In<sub>4</sub>CdMgSe<sub>8</sub> in R3m, rhombohedral / PBEsol / atomic volume 26.0 A^3/atom
Sn<sub>2</sub>BaTe<sub>3</sub> in P-3m1, trigonal / r2SCAN / atomic volume 36.3 A^3/atom
IrAl3 in P63/mmc / r2SCAN / atomic volume 15.3 A^3/atom
Cu<sub>4</sub>MgCaSr<sub>2</sub>Sb<sub>4</sub> in C2/m, monoclinic, -0.5% biaxial strain in the (001) plane / PET-OMAD-S (machine-learned potential) / atomic volume 22.6 A^3/atom
WZnBa<sub>2</sub>O<sub>6</sub> in Fm-3m, cubic / r2SCAN / atomic volume 13.5 A^3/atom; vs expt.: volume = 13.37 Å³/atom (diffraction)
AgGaOS in P21/c / LDA / atomic volume 17.0 A^3/atom
wolframite-type ScTaO4 in P2/c, +1.2% uniaxial strain along [010] / r2SCAN / atomic volume 11.8 A^3/atom
TaSr<sub>6</sub>S<sub>8</sub> in Fm-3m, cubic / r2SCAN / atomic volume 27.9 A^3/atom
Ru<sub>2</sub>La<sub>2</sub>MgLiSi<sub>4</sub> in C222, orthorhombic, +3% biaxial strain in the (001) plane / SevenNet-l3i5 (machine-learned potential) / atomic volume 18.8 A^3/atom
AlB<sub>2</sub>N<sub>2</sub>P in P3m1, trigonal, at 6 GPa / r2SCAN / atomic volume 9.2 A^3/atom
In<sub>4</sub>PAs<sub>3</sub> in Amm2, orthorhombic / PBEsol / atomic volume 27.5 A^3/atom
Sc3Ru2Ga in P4/mmm / MACE-MPA-0 (machine-learned potential) / atomic volume 17.3 A^3/atom
Hg<sub>4</sub>SSe<sub>2</sub>Te in P2/m, monoclinic / r2SCAN / atomic volume 24.2 A^3/atom
AlAg<sub>2</sub>NaF<sub>6</sub> in Fm-3m, cubic, at 6 GPa / r2SCAN / atomic volume 11.5 A^3/atom
In3GaP3Sb in Cm, +3% uniaxial strain along [010] / PBEsol / atomic volume 26.4 A^3/atom
C<sub>11</sub>H<sub>7</sub>N in P2<sub>1</sub>, monoclinic, +0.75% biaxial strain in the (001) plane / r²SCAN+D3(BJ) / atomic volume 9.9 A^3/atom; vs expt.: unstrained C11H7N (P21): volume = 10.20 Å³/atom (100 K, diffraction)